HfNi4Ga (Cmmm); SevenNet-0 (machine-learned potential); G_Hill: 68.21 GPa; Hill Young's modulus E_H: 181.6 GPa; Poisson's ratio (Voigt–Reuss–Hill average): 0.331; polycrystalline longitudinal sound velocity: 5.172 km s⁻¹; transverse elastic wave velocity in the polycrystal: 2.598 km s⁻¹; Debye temperature Θ_D from the average sound velocity: 366.8 K
Cu2HgSiS4 (Pc); PET-OMat-S (machine-learned potential); G_Hill: 27.47 GPa; Hill Young's modulus E_H: 72.72 GPa; Poisson's ratio (Voigt–Reuss–Hill average): 0.324; polycrystalline longitudinal sound velocity: 4.548 km s⁻¹; transverse elastic wave velocity in the polycrystal: 2.322 km s⁻¹; Debye temperature Θ_D from the average sound velocity: 286.7 K
CdIn2GeN4 (I-42m); PBEsol; G_Hill: 60.83 GPa; Hill Young's modulus E_H: 160.2 GPa; single-crystal elastic constant C11: 202.1 GPa; single-crystal elastic constant C12: 119.8 GPa; single-crystal elastic constant C13: 124.2 GPa; single-crystal elastic constant C33: 175.7 GPa
Ta5MoSi2 (P-4m2); PET-MAD-S 1.6 (machine-learned potential); G_Hill: 100.2 GPa; Hill Young's modulus E_H: 254.0 GPa; single-crystal elastic constant C11: 331.4 GPa; single-crystal elastic constant C12: 100.1 GPa; single-crystal elastic constant C13: 102.9 GPa; single-crystal elastic constant C33: 369.5 GPa
chalcopyrite AgGaS2 (I-42d); PBEsol; G_Hill: 21.94 GPa; Hill Young's modulus E_H: 59.79 GPa; single-crystal elastic constant C11: 94.10 GPa; single-crystal elastic constant C12: 65.01 GPa; single-crystal elastic constant C13: 62.58 GPa; single-crystal elastic constant C33: 85.51 GPa [experiment: shear modulus 19 GPa, Young's modulus 52 GPa, C11 87.9 GPa (tetragonal, single crystal, 298 K), C12 58.4 GPa (chalcopyrite, Brillouin scattering), C13 59.2 GPa (tetragonal, single crystal, 298 K), C33 75.1 GPa (chalcopyrite)]
ordered Cd0.2Hg0.8S (I-4); Stillinger-Weber (force field); G_Hill: 27.21 GPa; Hill Young's modulus E_H: 71.89 GPa; single-crystal elastic constant C11: 98.81 GPa; single-crystal elastic constant C12: 48.92 GPa; single-crystal elastic constant C13: 53.10 GPa; single-crystal elastic constant C33: 94.74 GPa
Rb2SeSO5 (P1); MACE-MPA-0 (machine-learned potential); G_Hill: 4.72 GPa; Hill Young's modulus E_H: 11.95 GPa; Poisson's ratio (Voigt–Reuss–Hill average): 0.265; polycrystalline longitudinal sound velocity: 2.255 km s⁻¹; transverse elastic wave velocity in the polycrystal: 1.274 km s⁻¹; Debye temperature Θ_D from the average sound velocity: 148.5 K
LaIrGa3 (I4mm); MACE-MPA-0 (machine-learned potential); G_Hill: 26.44 GPa; Hill Young's modulus E_H: 70.95 GPa; single-crystal elastic constant C11: 101.7 GPa; single-crystal elastic constant C12: 39.66 GPa; single-crystal elastic constant C13: 75.61 GPa; single-crystal elastic constant C33: 130.5 GPa
Nb3Mo (Fm-3m); PET-MAD-S 1.6 (machine-learned potential); G_Hill: 29.69 GPa; Hill Young's modulus E_H: 82.60 GPa; single-crystal elastic constant C11: 180.3 GPa; single-crystal elastic constant C12: 99.15 GPa; single-crystal elastic constant C44: 24.04 GPa; Poisson's ratio (Voigt–Reuss–Hill average): 0.391
Na2Al2OSe3 (C2); MACE-MPA-0+D3(BJ) (machine-learned potential); G_Hill: 16.78 GPa; Hill Young's modulus E_H: 43.98 GPa; Poisson's ratio (Voigt–Reuss–Hill average): 0.311; polycrystalline longitudinal sound velocity: 4.218 km s⁻¹; transverse elastic wave velocity in the polycrystal: 2.211 km s⁻¹; Debye temperature Θ_D from the average sound velocity: 265.4 K
Al6P2As3Sb (P3m1); PET-MAD-S 1.6 (machine-learned potential); G_Hill: 38.54 GPa; Hill Young's modulus E_H: 97.39 GPa; single-crystal elastic constant C11: 122.5 GPa; single-crystal elastic constant C12: 46.76 GPa; single-crystal elastic constant C13: 32.54 GPa; single-crystal elastic constant C33: 149.0 GPa
Cd3HgZn2Te6 (P3m1); PBEsol; G_Hill: 16.27 GPa; Hill Young's modulus E_H: 43.40 GPa; single-crystal elastic constant C11: 67.75 GPa; single-crystal elastic constant C12: 31.73 GPa; single-crystal elastic constant C13: 29.21 GPa
Zr6ZnAg (Pm-3); MACE-MPA-0 (machine-learned potential); G_Hill: 38.06 GPa; Hill Young's modulus E_H: 100.4 GPa; single-crystal elastic constant C11: 157.6 GPa; single-crystal elastic constant C12: 59.63 GPa; single-crystal elastic constant C44: 32.13 GPa; Poisson's ratio (Voigt–Reuss–Hill average): 0.319
AuPS2 (Pm); PET-MAD-S 1.6+D3(BJ) (machine-learned potential); G_Hill: 14.20 GPa; Hill Young's modulus E_H: 36.28 GPa; Poisson's ratio (Voigt–Reuss–Hill average): 0.278
B20 RhSi (P213); PBEsol; G_Hill: 95.79 GPa; Hill Young's modulus E_H: 254.6 GPa; single-crystal elastic constant C11: 363.2 GPa; single-crystal elastic constant C12: 190.1 GPa; single-crystal elastic constant C44: 102.5 GPa; Poisson's ratio (Voigt–Reuss–Hill average): 0.329
In4PAsN2 (P-42m); r2SCAN; G_Hill: 36.05 GPa; Hill Young's modulus E_H: 95.37 GPa; single-crystal elastic constant C11: 126.4 GPa; single-crystal elastic constant C12: 73.47 GPa; single-crystal elastic constant C13: 73.42 GPa; single-crystal elastic constant C33: 115.0 GPa